Q: What does GGA-PBEsol give for the (321) surface of Ni4Ti4Ge7 (I4/mmm) (no spin)?
A: The surface energy is 1.72 J/m².

Q: What does r2SCAN+U give for CuLi3O3 (P42/mnm) (no spin)?
A: The formation energy is -1.69 eV per atom.

Q: What does r2SCAN meta-GGA give for DyMgIn (P-62m)?
A: The density is 6.64 g/cm³, the energy above competing phases is -82 meV/atom and the states at Fermi level is 0.13 per eV per atom.

Task: estimate the r2SCAN meta-GGA result for the (010) surface of Y3Pt (Pnma).
Answer: surface energy 1.05 J/m²

Task: estimate the a photovoltaic cell's simulation (drift-diffusion, with HSE06's gap and AMSET on r2SCAN's bands) result for SiTe (Cmc21).
Answer: cell efficiency under the laser at 520 nm 16.0 %, fill factor under the laser at 520 nm 74 %, short-circuit current per watt under the laser at 520 nm 405 mA/W and open-circuit voltage under the laser at 520 nm 0.53 V

Q: What does r2SCAN+rVV10 give for ErCsSe2 (R-3m)?
A: The density is 6.10 g/cm³ and the energy above competing phases is -93 meV/atom.

Q: What does r2SCAN meta-GGA give for the (101) surface of Li5PS (P4/mmm)?
A: The surface energy is 0.47 J/m².

Task: estimate the r2SCAN meta-GGA result for La3YO6 (Cm).
Answer: formation energy -3.71 eV per atom

Q: What does r2SCAN meta-GGA give for CoMn8 (I4/mmm)?
A: The shear modulus is 66 GPa and the Young's modulus is 160 GPa.

Q: What does r2SCAN+rVV10 give for S (Pnnm)?
A: The volume is 25.5 Å³ per atom.
In the lab, it shows a volume of 26.05 Å³/atom (diffraction).

Q: What does r2SCAN meta-GGA give for Al8Ag3Ca3 (Immm)?
A: The bulk modulus is 68 GPa.

Q: What does r2SCAN meta-GGA give for the (10-11) surface of GaZnGdGe2 (P3m1)?
A: The surface energy is 0.66 J/m².

Q: What does r2SCAN+U give for W5Li7O16 (P1)?
A: The density is 6.79 g/cm³ and the energy above competing phases is 86 meV/atom.

Q: What does r2SCAN+DMFT at 600 K with a fixed double counting, paramagnetic give for AlNi6Ge (P4/mmm)?
A: The paramagnet's gap by DMFT is 0.0 eV and the paramagnet's largest lasting local moment along one axis by DMFT is 0.14 μB.

Task: estimate the r2SCAN meta-GGA result for ordered Sr0.5Ca0.5O (P4/mmm).
Answer: formation energy -3.04 eV per atom

Task: estimate the r2SCAN meta-GGA result for Mo2SrBaO6 (Fm-3m).
Answer: largest atomic moment 0.80 μB, magnetisation 0.00 T, size of the spin polarisation at Fermi level 0.00 % and lead of parallel spins over the best other order -111 meV per magnetic atom

Task: estimate the r2SCAN meta-GGA result for InSc2 (P63/mmc).
Answer: formation energy -0.48 eV per atom

Q: What does r2SCAN, harmonic give for Mn3FeGe2 (Ibam)?
A: The lowest optical phonon at Γ (negative if imaginary) by r2SCAN is 40 cm⁻¹, the highest phonon at Γ without the LO shift by r2SCAN is 310 cm⁻¹, the lowest phonon among the waves that double the cell (negative if imaginary) by r2SCAN is 16 cm⁻¹, the most imaginary phonon (negative, or 0 if there is none) by r2SCAN is 0 cm⁻¹, the top of the phonon spectrum by r2SCAN is 314 cm⁻¹ and the mean phonon frequency by r2SCAN is 178 cm⁻¹.

Q: What does r2SCAN+rVV10 give for Sr3P4 (Fdd2)?
A: The formation energy is -1.16 eV per atom.

Task: estimate the r2SCAN+U result for Y2MnFeO6 (P21/c).
Answer: formation energy -2.94 eV per atom

Task: estimate the r2SCAN meta-GGA result for Ta2AgLaO7 (I-4m2).
Answer: volume 14.8 Å³ per atom

Q: What does r2SCAN+rVV10 give for the (100) surface of CdHg2TeS2 (Cmc21)?
A: The surface energy is 0.28 J/m².

Q: What does diffusion Monte Carlo on cohesion (with LDA's fixed nodes) give for MgNaH3 (Pnma)?
A: The cohesive energy by diffusion Monte Carlo is 2.25 eV per atom.

Task: estimate the the RPA on formation and cohesion (on r2SCAN's orbitals) result for zinc-blende BP (F-43m).
Answer: cohesive energy by the RPA 4.98 eV per atom and formation energy by the RPA -0.516 eV per atom
Experimentally, it has a cohesive energy of 5.04 eV per atom (heats of formation) and a formation enthalpy of -115 kJ/mol (give or take 0.024, from β-rhombohedral boron and white phosphorus, at 298 K, by fluorine combustion calorimetry).